Computed values

Q: What does DFT-PBEsol give for ZrTiO4 in I41md, No. 109 (under an applied pressure of 6 GPa) (remark: without LO-TO splitting)?
A: The highest optical phonon frequency at Γ is 819 cm-1.
When ZrTiO4 (alloy, Pbcn) at ambient pressure is measured, the highest zone-centre phonon is 799 cm⁻¹ (Raman spectroscopy).

Q: What does DFT-HSE06 give for In2AgSb in P4/mmm, No. 123?
A: The lowest zone-centre optic mode frequency (negative when imaginary) is -47.52 cm-1.

Task: estimate the SevenNet-0 (machine-learned potential) result for Fe4Pt3Ag2 in C2/m, No. 12.
Answer: lowest zone-centre optic mode frequency (negative when imaginary) 40.41 cm-1

Q: What does SevenNet-l3i5 (machine-learned potential) give for Ti2AlC MAX phase in P63/mmc (-1% uniaxial strain along [0001])?
A: The elastic strain energy is 0.944 meV atom⁻¹ and the uniaxial stress (+ tensile, − compressive) is -2.194 GPa.

Task: estimate the DFT-PBEsol result for Ag2CuPO4 in P1 (-0.8% uniaxial strain along [001]).
Answer: electron band mass 1.07 m_e

Task: estimate the PBEsol+DMFT result for Mg2Zr2Mn in I4/mmm, No. 139 (uniaxially strained by -2% along [110]).
Answer: calculated band gap 0.00 eV

Q: What does DFT-PBEsol give for Ge3Si2C in Cm, No. 8 (under an applied pressure of 12 GPa)?
A: The density of states N(E) averaged over approximately EF ± 0.2 eV is 0.114 states/eV per atom.

Task: estimate the DFT-PBEsol result for ScAlN2 in C2/m, No. 12 (in the GaAlN2 lattice) (remark: without LO-TO splitting).
Answer: highest optical phonon frequency at Γ 806 cm-1

Q: What does DFT-HSE06 give for Cs4TaSb3N8 in P-4, No. 81?
A: The calculated band gap is 2.75 eV.

Q: What does DFT-PBEsol give for Ta4CoFe3 in P4/mmm?
A: The elastic modulus C13 is 188.2 GPa, the elastic modulus C33 is 338.6 GPa, the elastic modulus C44 is 65.34 GPa, the maximum local spin moment is 1.200 μ_B, the Hill-averaged Poisson ratio is 0.368 and the aggregate compressional wave velocity VP is 4.832 km s⁻¹.

Q: What does MACE-MPA-0 (machine-learned potential) give for Zr2ZnN in Cmcm, No. 63?
A: The bulk elastic modulus is 138 GPa.

Task: estimate the Stillinger-Weber (force field) result for Hg3S2Se in P63mc.
Answer: elastic modulus C44 20.01 GPa, Hill-averaged Poisson ratio 0.341, aggregate compressional wave velocity VP 3.410 km s⁻¹, vt (polycrystal) 1.676 km s⁻¹ and Debye temperature derived from elastic moduli 189.0 K

Q: What does DFT-PBEsol give for rhombohedral Lu6MoO12 (uniaxially strained by -3% along [0001])?
A: The hole conductivity effective mass (directional harmonic mean) is 2.024 m_e, the elastic strain energy is 9.075 meV atom⁻¹ and the uniaxial stress (+ tensile, − compressive) is -7.528 GPa.

Q: What does DFT-HSE06 give for RbMgBiCl6 in P312, No. 149 (under an applied pressure of 1.5 GPa)?
A: The calculated band gap is 4.99 eV.

Task: estimate the DFT-HSE06 result for Au3TeO3F3 in R3.
Answer: calculated band gap 0.00 eV

Q: What does DFT-PBEsol give for Hf5Mn4Co in P4/mmm, No. 123 (in the Hf5Ru4Co lattice)?
A: The calculated band gap is 0.00 eV.

Q: What does DFT-PBEsol give for CoNi3Ge2 in P3m1, No. 156 (in the PtNi3Ge2 lattice)?
A: The density of states N(E) averaged over approximately EF ± 0.4 eV is 0.768 states/eV per atom, the spin polarization ratio near the Fermi energy is -6.63 % and the maximum local spin moment is 0.285 μ_B.

Task: estimate the SevenNet-l3i5 (machine-learned potential) result for MnCo6 in C2/m, No. 12.
Answer: Hill shear modulus 80.17 GPa, Young's modulus (Voigt–Reuss–Hill average) 178.2 GPa, Hill-averaged Poisson ratio 0.111, aggregate compressional wave velocity VP 4.513 km s⁻¹, vt (polycrystal) 2.985 km s⁻¹ and Debye temperature derived from elastic moduli 440.3 K

Q: What does Stillinger-Weber (force field) give for Zn2SeTe in R3m, No. 160?
A: The Hill shear modulus is 30.06 GPa, the Young's modulus (Voigt–Reuss–Hill average) is 79.38 GPa, the elastic modulus C11 is 132.5 GPa, the elastic modulus C12 is 61.53 GPa, the elastic modulus C13 is 45.42 GPa and the elastic modulus C33 is 102.7 GPa.

Q: What does DFT-r2SCAN give for V2CoPd9 in P4/mmm?
A: The density of states N(E) averaged over approximately EF ± 0.4 eV is 0.971 states/eV per atom, the spin polarization ratio near the Fermi energy is 24.63 % and the maximum local spin moment is 2.305 μ_B.

Task: estimate the SevenNet-0 (machine-learned potential) result for Mg2Pb3Se3S2 in Imm2, No. 44 (uniaxially strained by +0.75% along [100]).
Answer: elastic strain energy 0.278 meV atom⁻¹ and uniaxial stress (+ tensile, − compressive) 0.469 GPa

Q: What does LAK give for CaOsN3 in Cmcm?
A: The calculated band gap is 0.00 eV.

Task: estimate the BLYP result for CsBaP in F-43m.
Answer: heat of formation -0.79 eV atom⁻¹

Q: What does HSE06+D3 give for InGa2TeSe2 in P3m1, No. 156 (under an applied pressure of 2 GPa)?
A: The a-axis lattice constant is 3.903 Å, the c-axis lattice parameter is 24.12 Å, the crystal density is 5.633 g cm⁻³, the average nearest-neighbor distance ⟨dNN⟩ is 2.545 Å, the min. Se–1NN distance is 2.493 Å and the maximum distance from Se to its first-shell neighbors is 2.602 Å.

Task: estimate the DFT-HSE06 result for Mg2HfGa in P4/mmm, No. 123.
Answer: calculated band gap 0.00 eV

Q: What does DFT-r2SCAN give for L12 Fe3Pt in Pm-3m?
A: The density of states N(E) averaged over approximately EF ± 0.2 eV is 0.974 states/eV per atom, the ⟨vF⟩ is 3.073 10⁵ m/s, the spin polarization ratio near the Fermi energy is -68.46 % and the maximum local spin moment is 2.996 μ_B.
Measurements on Fe3Pt (Pm-3m) find an ordered moment of 2.7 μB (for Fe).

Q: What does MACE-MPA-0 (machine-learned potential) give for Y2Si2S7 in C2/m, No. 12?
A: The atomic volume is 24.8 Å³ per atom.

Q: What does PET-OMat-S (machine-learned potential) give for Sc4RuCo in I422 (at 4 GPa)?
A: The bulk elastic modulus is 100 GPa.

Q: What does DFT-PBEsol give for LaYO3 in Imma (-1% biaxial strain in the (100) plane)?
A: The atomic volume is 15.0 Å³ per atom.

Task: estimate the DFT (LDA) result for In2AsAl2P5 in I-4m2, No. 119.
Answer: calculated band gap 0.00 eV

Q: What does DFT-HSE06 give for Ti3TaC3 in Cmcm, No. 63 (under biaxial strain of +0.8% in the (010) plane)?
A: The atomic volume is 11.6 Å³ per atom.

Task: estimate the DFT-r2SCAN result for Ir3Pd5 in P4/mmm, No. 123.
Answer: crystal density 15.70 g cm⁻³, average nearest-neighbor distance ⟨dNN⟩ 2.727 Å, a-axis lattice constant 2.745 Å, c-axis lattice parameter 15.56 Å and average of the 12 shortest interatomic distances from the Pd site 2.755 Å